DFT results

the scandium gallium carbide ScGa3C3 (P63/mmc, No. 194) was studied in DFT (PBE), where its Hill-averaged shear modulus G_H equals 118.5 GPa, its E_VRH equals 281.4 GPa, its second-order elastic constant C11 equals 360.8 GPa, its second-order elastic constant C12 equals 95.08 GPa and its second-order elastic constant C13 equals 57.48 GPa. When NaOH (P21/m) is measured, the volume is 10.98 Å³/atom (diffraction). Within DFT (PBEsol), sodium hydroxide (NaOH) (Pbcm, No. 57) is found to have a volume of 9.6 A^3/atom. V5Ni3Ga18 intermetallic (Cm, No. 8) was studied in DFT (PBE), where its magnetization M equals 0.04 Bohr magnetons per atom. Within rVV10, NbZr2Mo3N6 (P3m1) is found to have a computed VBM–CBM gap of 0.00 eV.